DFT results

With MACE-MPA-0+D3(BJ) (machine-learned potential), we obtain for Mo₃WS₅Se₃ (Cm, #8) an average volume per atom of 18.7 Å³/atom.
In the lab, Au2LaSi2 (I4/mmm) shows a volume of 19.15 Å³/atom (diffraction). With r²SCAN, we obtain for Au₂LaSi₂ (I4/mmm, #139) an average volume per atom of 19.6 Å³/atom.
Measurements on In9Co2K (P6/mmm) at ambient pressure find a volume of 23.63 Å³/atom (293 K, diffraction). Calculations on In₉Co₂K (P6/mmm, #191) (under 0.5 GPa pressure) with PET-MAD-S 1.6 (machine-learned potential) yield an average volume per atom of 23.2 Å³/atom.
With PBEsol, we obtain for KNaCr2Se4 (C2/m) (spins ferromagnetic) an average volume per atom of 21.4 Å³/atom.
With PET-OMat-S (machine-learned potential), we obtain for PbGa₄Si (R3m, #160) an average volume per atom of 22.4 Å³/atom.
With r²SCAN, we obtain for Sr₃SiS (P3m1, #156) an average volume per atom of 35.1 Å³/atom.
Calculations on Ti3MoIrCu5 (Amm2) (at 8 GPa) with vdW-DF-C09 yield an average volume per atom of 12.9 Å³/atom.
Calculations on Li2Sr2Mg2O5 (P-3m1) with PBE yield an average volume per atom of 12.1 Å³/atom.
Calculations on FeCo9 (Amm2) (at 3 GPa) with PBE yield an average volume per atom of 10.8 Å³/atom.
As measured, unstrained CaMg2Bi2 (P-3m1) has a volume of 29.57 Å³/atom (173 K, diffraction). Calculations on CaMg2Bi2 (P-3m1) (+0.5% biaxial strain in the (0001) plane) with PBE+D3(BJ) yield an average volume per atom of 29.7 Å³/atom.
Calculations on GaAl2As3 (Cmcm) with PET-MAD-S 1.6 (machine-learned potential) yield an average volume per atom of 22.1 Å³/atom.
As measured, WN (P-6m2) has a volume of 10.23 Å³/atom (diffraction). Calculations on δ-WN (P-6m2) with PBEsol+SOC yield an average volume per atom of 10.0 Å³/atom.
As measured, unstrained ZrNCl (R-3m) has a volume of 17.29 Å³/atom (diffraction). With LDA, we obtain for beta-zirconium nitride chloride (biaxially strained by -1.5% in the (0001) plane) an average volume per atom of 16.2 Å³/atom.
With r²SCAN, we obtain for Al₂InAs₂Sb (Imm2, #44) an average volume per atom of 26.7 Å³/atom.
Calculations on PtCrK₄F₁₂ (R3̄m, #166) with PBE yield an average volume per atom of 16.9 Å³/atom.
Calculations on iron antimonate (F222, #22) with PBE yield an average volume per atom of 12.8 Å³/atom.